Simulation summary

tungstic oxide (space group P2₁/c, monoclinic) by DFT-HSE06 -> atomic volume 13.7 A^3/atom; vs expt.: WO3 (P4/nmm): volume = 13.83 Å³/atom (diffraction)
ordered Cd₀.₆Hg₀.₄S (space group R3m, rhombohedral) by PBEsol+D3 -> atomic volume 24.5 A^3/atom
ScCu4Al (space group F-43m) by WC (remark: without LO-TO splitting) -> ω_max(Γ) 361 cm⁻¹
rhombohedral barium titanium oxide, under uniaxial strain of +2.25% in the [11-20] direction by DFT-PBEsol -> energy difference ΔE with respect to the unstrained lattice 3.123 meV per atom, σ (uniaxial, tension positive) 3.757 GPa
BFO (space group R-3c, rhombohedral) by DFT-PBEsol (remark: doubtful) -> atomic volume 11.2 A^3/atom; vs expt.: BiFeO3 (R3c): volume = 12.47 Å³/atom (295 K, diffraction)
CdNa₂S₂Se₂Si (space group Fmm2, orthorhombic) by DFT-r2SCAN -> lowest zone-centre optic mode frequency (negative when imaginary) 47.29 cm⁻¹
ScSi2 (space group Cmcm) by r2SCAN+D3(BJ) -> density of states within about 0.2 eV of the Fermi energy 0.344 states/eV per atom
silicon dioxide (space group I-42d, tetragonal) by DFT-PBEsol (remark: without LO-TO splitting) -> ω_max(Γ) 1102 cm⁻¹; vs expt.: SiO2 (P42/mnm): highest zone-centre phonon = 966.2 cm⁻¹ (Raman)
ordered Sc₀.₅Al₀.₅N (space group P4/mmm, tetragonal), (001) in-plane biaxial strain of -2.4% by DFT-PBEsol -> lowest zone-centre optic mode frequency (negative when imaginary) -99.83 cm⁻¹
Rb3BiSe4 (space group I-43m) by DFT-r2SCAN -> hole effective mass (harmonic mean over directions) 1.704 m_e
silver fluoroborate (space group Cmcm, orthorhombic) by DFT-r2SCAN -> electron band mass 0.64 m_e
trimanganese silicide (space group P4/mmm, tetragonal) by DFT (LDA) (remark: doubtful: the cells may be in different spin or electronic states, so their differences needn't come from the stated change) -> largest single-site spin moment (m_max) 1.062 μB; vs expt.: Mn3Si (DO3, Fm-3m): ordered moment = 0.19 μB (for Mn, A,C site)
Lu2CS (space group P63/mmc) by DFT-HSE06 -> atomic volume 17.7 A^3/atom
BaSiS3 (space group C2/m), on the lattice of BaSiSe3 by DFT-HSE06 -> nearest-neighbor distance averaged over all atoms 2.336 Å, mean first-shell distance at the S site 2.134 Å
SrCu4P2 (space group R-3m) by SCAN (remark: doubtful: it includes the strain energy of another functional's geometry) -> E_f -0.46 eV/atom
Cu6MgAl (space group Fm-3m) by PET-OMat-S (machine-learned potential) (remark: without LO-TO splitting) -> ω_max(Γ) 321 cm⁻¹
ordered NiAl₀.₅Ga₀.₅ (space group P4/mmm, tetragonal) by DFT-PBEsol -> lowest zone-centre optic mode frequency (negative when imaginary) 113.1 cm⁻¹
ZrTa₂Al₄ intermetallic (space group I4/mmm, tetragonal) by EAM (force field) -> elastic constant C44 26.11 GPa, Poisson's ratio (Voigt–Reuss–Hill average) 0.411, longitudinal acoustic velocity (polycrystalline average) 4.524 km/s, polycrystalline transverse sound velocity 1.760 km/s, θD^el 225.4 K
HgPbSe₂Te₂Zn₂ (space group Cm, monoclinic) by DFT (LDA) -> bulk modulus 34 GPa
Al₂In intermetallic (space group C2/m, monoclinic) by DFT (LDA) (remark: doubtful) -> mean magnitude of the group velocity on the Fermi surface 13.74 10⁵ m/s
IrPt2Al2 (space group P-3m1), at 10 GPa by WC -> density of states within about 0.2 eV of the Fermi energy 0.228 states/eV per atom
nickel disilicide (space group Fm-3m, cubic), (111) in-plane biaxial strain of +2.4% by DFT-r2SCAN -> unit-cell edge length a 5.443 Å, density 4.735 g/cm^3, nearest-neighbor distance averaged over all atoms 2.324 Å, distance from silicon to the closest atom in its first coordination shell 2.324 Å, distance from silicon to the furthest atom in its first coordination sphere 2.368 Å, out-of-plane strain normal to (111) -1.523 %; vs expt.: unstrained NiSi2 (cubic, Fm-3m): a = 5.406 Å, density = 4.89 g/cm³
TaNb₂Mo₃ intermetallic (space group P4/mmm, tetragonal) by DFT-HSE06 -> density of states within about 0.2 eV of the Fermi energy 0.583 states/eV per atom, Voigt–Reuss–Hill shear modulus 66.17 GPa, E_VRH 181.8 GPa, elastic constant C11 409.6 GPa, elastic constant C12 157.5 GPa, elastic constant C13 154.1 GPa
Zr₂Ti intermetallic (space group I4/mmm, tetragonal) by DFT-r2SCAN -> product of resistivity and electron mean free path along the c direction 7.320 10⁻¹⁶ Ω m²